S2SeZn3 in P63mc, No. 186, at 2 GPa
functional: DFT (PBEsol)
theoretical lowest direct bandgap: 1.657 eV

Nb3Se10V in Pm, No. 6
functional: r²SCAN+D3(BJ)
remark: doubtful: the gap is so narrow that the bands may be crossed or inverted
theoretical lowest direct bandgap: 0.019 eV

As4C5 in R3c, No. 161
functional: r²SCAN+rVV10
theoretical lowest direct bandgap: 2.094 eV

Hf2CN4 in P-3m1
functional: HSE06 hybrid DFT
theoretical lowest direct bandgap: 3.837 eV
reciprocal of the direction-averaged inverse hole effective mass: 1.288 m_e

AgCl6CoNa2 in P-3m1, No. 164
functional: B3LYP
theoretical lowest direct bandgap: 2.934 eV

PbCdF4 in P4/mmm, at 20 GPa
functional: M06-HF
theoretical lowest direct bandgap: 12.06 eV

CdHgMgTe4Zn in Pmm2, No. 25
functional: optB86b-vdW
theoretical lowest direct bandgap: 0.559 eV

AsSeI in C2/m
functional: DD-r²SCANH
theoretical lowest direct bandgap: 1.657 eV

KLi4Rb3Te4 in I4mm, No. 107, -1% biaxial strain in the (001) plane
functional: HISS
theoretical lowest direct bandgap: 3.473 eV

Br2Li4O in I4/mmm, No. 139, +1% biaxial strain in the (110) plane
functional: HSE06 hybrid DFT
theoretical lowest direct bandgap: 6.113 eV
reciprocal of the direction-averaged inverse hole effective mass: 2.261 m_e

Se3Sn2Sr in Immm, No. 71, +2.4% uniaxial strain along [010], other dimensions held
functional: HSE03
theoretical lowest direct bandgap: 1.095 eV

C3Y4 in I-43d, No. 220, at 3 GPa
functional: GW (G0W0@HSE06)
theoretical lowest direct bandgap: 0.946 eV

CdPb3Se2Te2 in R3m, No. 160
functional: HSE06 hybrid DFT
theoretical lowest direct bandgap: 1.130 eV

C2N4O4Te3 in C2/c, +1% uniaxial strain along [100]
functional: HSEsol
theoretical lowest direct bandgap: 1.292 eV

C20H28Br2O4 in P21/c
functional: HSE06+D3(BJ)
remark: doubtful: the cell isn't fully relaxed
theoretical lowest direct bandgap: 5.022 eV

As2Br2SeTe in Pm, No. 6
functional: r²SCAN+D3(BJ)
theoretical lowest direct bandgap: 1.074 eV

Ca2O9SrTl4 in R32, No. 155
functional: DFT (PBEsol)
theoretical lowest direct bandgap: 0.320 eV

LiVPtHg in F-43m
functional: r²SCAN+rVV10
theoretical lowest direct bandgap: 0.618 eV

tetragonal FOY, on the lattice of PuOF
functional: HSE06 hybrid DFT
theoretical lowest direct bandgap: 6.457 eV
experimental value: unstrained FOY (R-3m): band gap 7.2 eV (powder)

Cd4OS3 in Pmn21, +1.5% uniaxial strain along [100]
functional: DFT (PBEsol)
theoretical lowest direct bandgap: 0.657 eV

Cd8S6SeTe in Pm, No. 6
functional: HSE06 hybrid DFT
theoretical lowest direct bandgap: 1.891 eV
median photon energy of the optical transitions: 6.353 eV

Ga2In3N5 in I4/mmm, No. 139
functional: HSE06 hybrid DFT
theoretical lowest direct bandgap: 1.866 eV

K2O5Zr2 in C2/m, No. 12, on the lattice of K2Ti2O5
functional: B3LYP
theoretical lowest direct bandgap: 5.886 eV
median photon energy of the optical transitions: 11.04 eV

As4CdMgSi2 in I-4, No. 82
functional: HSE06 hybrid DFT
theoretical lowest direct bandgap: 1.945 eV

MgAl2O4 in R3m, -2.4% uniaxial strain along [11-20]
functional: HSEsol
theoretical lowest direct bandgap: 6.709 eV
elastic strain energy: 5.130 meV/atom
σ (uniaxial, tension positive): -7.494 GPa

Al2AsP in Pmn21, No. 31
functional: GW (G0W0@HSE06)
theoretical lowest direct bandgap: 2.483 eV

Sr4MgZnSb4 in Cm, +1.5% biaxial strain in the (001) plane
functional: r²SCANh
theoretical lowest direct bandgap: 1.413 eV

Cd5SSeTe3 in Cm, No. 8, +4.5% biaxial strain in the (001) plane
functional: HSE06 hybrid DFT
theoretical lowest direct bandgap: 1.229 eV
avg. in-plane stress (+ = tension): 1.942 GPa

Al5GaNP5 in P3m1, No. 156
functional: HSE06 hybrid DFT
theoretical lowest direct bandgap: 1.409 eV

Cu2InNaSe4Ti in P-42m, No. 111
functional: DSH
theoretical lowest direct bandgap: 2.512 eV

O6SbSrTa in P312, No. 149
functional: mBJ
theoretical lowest direct bandgap: 4.841 eV

HfPt2SSe5 in P3m1, No. 156
functional: HSE06+D3(BJ)
theoretical lowest direct bandgap: 1.395 eV